M08-HX run on SrGeF6 (strontium hexafluorogermanate) [Fm-3m] finished: calculated E_g^dir = 12.13 eV
Hartree-Fock run on CaLaAsTe [R3m] finished: calculated E_g^dir = 7.336 eV
WC run on GaAl2P3 [P3m1], at 4 GPa finished: calculated E_g^dir = 2.194 eV
rMGGAC run on BeZn4S3Te2 [R3m] finished: calculated E_g^dir = 1.490 eV
HSE06 run on rutile tin dioxide, -1% biaxial strain in the (100) plane finished: calculated E_g^dir = 2.920 eV [measured: unstrained SnO2 (P42/mnm): band gap = 3.6 eV (300 K, optical)]
HSE06 run on AlBP2 [R3m], +1.2% shear strain between [1-100] and [0001] finished: calculated E_g^dir = 2.395 eV
HISS run on Cd3Hg3Se5Te [P3m1], -1.5% biaxial strain in the (10-10) plane finished: calculated E_g^dir = 0.284 eV, energy relative to the unstrained structure = 3.789 meV per atom, mean in-plane stress σ_∥ (positive = tensile) = -1.309 GPa
HSE06 run on 3C-silicon carbide [F-43m], +1% biaxial strain in the (110) plane finished: calculated E_g^dir = 5.569 eV [measured: unstrained SiC (cubic, F-43m): smallest direct gap = 6.0 eV (300 K)]
HSE06 run on Ba3Sb2O8 [R-3m] finished: calculated E_g^dir = 4.722 eV
DD-RSH-CAM run on Cd2ZnSe3 [Cmc2_1] finished: calculated E_g^dir = 2.283 eV [measured: Cd2ZnSe3 (alloy, P63mc): band gap = 1.99 eV (295 K, photoluminescence)]
BLYP run on Cs2NaIrO6 [Fm-3m] finished: calculated E_g^dir = 0.661 eV
revPBE0 run on TlPS3 [Immm] finished: calculated E_g^dir = 3.603 eV
LDA run on KAuF6 [R-3] finished: calculated E_g^dir = 2.262 eV
vdW-DF-cx run on AgCd2GaSe4 [I-42m] finished: calculated E_g^dir = 0.480 eV [measured: AgCd2GaSe4 (Pmn21): band gap = 1.7 eV (293 K, optical absorption edge)]
SCAN+rVV10 run on B3N2P [Imm2] finished: calculated E_g^dir = 1.019 eV
HSE06 run on Mg2Si [Fm-3m], +2% biaxial strain in the (111) plane finished: calculated E_g^dir = 2.251 eV [measured: unstrained Mg2Si (fluorite, Fm-3m): smallest direct gap = 2.1 eV (Γ15 to Γ1 transition, from optical spectra)]
r2SCAN run on RhAsSe [P213] finished: calculated E_g^dir = 1.555 eV
MS1 run on BaSrMgWO6 [F-43m], at 7.5 GPa finished: calculated E_g^dir = 3.250 eV
optB86b-vdW run on AgCuHfSe3 [Cmcm] finished: calculated E_g^dir = 0.238 eV
HSE06 run on Zn2SnSiAs4 [I-42m], at 1 GPa finished: calculated E_g^dir = 0.804 eV
HSE06 run on WTe2 (tungsten ditelluride) [R3m] finished: calculated E_g^dir = 1.603 eV
r2SCAN run on CsMg2Cd2P3 [P4mm], on the lattice of CsMg2Cd2As3 finished: calculated E_g^dir = 1.397 eV
TASK run on MgZnSeS [I4_1md] finished: calculated E_g^dir = 2.328 eV
HSE06 run on AlGa2NAs2 [Imm2], +2.25% uniaxial strain along [100], other dimensions held finished: calculated E_g^dir = 0.410 eV